formula  symmetry  functional  remark  result  measured
orthorhombic LaGaO₃  -  revPBE  -  elastic stiffness constant C33 267 GPa; elastic stiffness constant C44 82.8 GPa; elastic stiffness constant C66 92.8 GPa  -
tetradymite-type Sb2Te2Se  R-3m  RPBE  it relaxed far from the starting structure  cell parameter a 4.281 Å; c-axis lattice parameter 38.180 Å  a = 4.188, c = 29.937 Å (tetradymite type)
orthorhombic CsSc(SeO₃)₂  Pnma  HSE06+D3  -  atomic volume 16.7 Å^3/atom  volume 17.12 Å³/atom (298 K, diffraction)
triclinic CuWO₄  -  r2SCAN+rVV10  -  cell parameter a 4.670 Å; length of lattice vector b 4.859 Å; c-axis lattice parameter 5.822 Å; α 88.04 °; interaxial angle β 83.06 °; lattice angle γ 87.53 °  a = 4.709, b = 5.845, c = 4.884 Å (triclinic cuproscheelite, powder x-ray diffraction, on the paper's own axes)
spinel ZnGa2O4  Fd-3m  BLYP  -  elastic stiffness constant C33 219 GPa; elastic stiffness constant C44 106 GPa; elastic stiffness constant C66 106 GPa  -
orthorhombic K₂PdSe₁₀  Pbam  vdW-DF2  -  cell parameter a 8.662 Å; length of lattice vector b 17.099 Å; c-axis lattice parameter 11.542 Å  -
SrMn2As2  P-3m1  vdW-DF3-opt2  -  atomic volume 21.7 Å^3/atom  -
monoclinic Pb₇O₄(BO₃)Br₃  C2/c  HSEsol  -  heat of formation -1.33 eV atom⁻¹  -
monoclinic InSb₂Se₄Br  C2/m  rVV10  -  cell parameter a 21.115 Å; length of lattice vector b 4.111 Å; c-axis lattice parameter 12.091 Å; interaxial angle β 118.25 °  a = 20.772, b = 4.002, c = 11.939 Å (293 K, X-ray diffraction, on the paper's own axes)
strontianite (SrCO₃)  -  revTPSS  -  cell parameter a 6.030 Å; length of lattice vector b 5.125 Å; c-axis lattice parameter 8.458 Å  a = 6.027, b = 5.107, c = 8.414 Å (diffraction, on the paper's own axes)
monoclinic CeMoO₄Cl  Pc  MS2  -  atomic volume 15.7 Å^3/atom  volume 15.71 Å³/atom (297 K, diffraction)
HfGeO4  I41/a  r2SCANh  -  heat of formation -2.85 eV atom⁻¹  -
tetragonal RbSn₂Br₅  I4/mcm  HSE06 hybrid DFT  -  calculated E_gap 3.15 eV  optical gap 3.2 eV (powder, optical spectroscopy)
hexagonal BaMnO₃  P6₃mc  r2SCAN0  -  heat of formation -2.46 eV atom⁻¹  -
rock-salt RbI  Fm3̄m  optB86b-vdW  -  elastic stiffness constant C33 31.9 GPa; elastic stiffness constant C44 2.5 GPa; elastic stiffness constant C66 2.5 GPa  C44 2.9 GPa (single crystal, 298 K, adiabatic)
C15 CaAl₂  -  vdW-DF-cx  -  elastic stiffness constant C33 118 GPa; elastic stiffness constant C44 42.7 GPa; elastic stiffness constant C66 42.7 GPa  -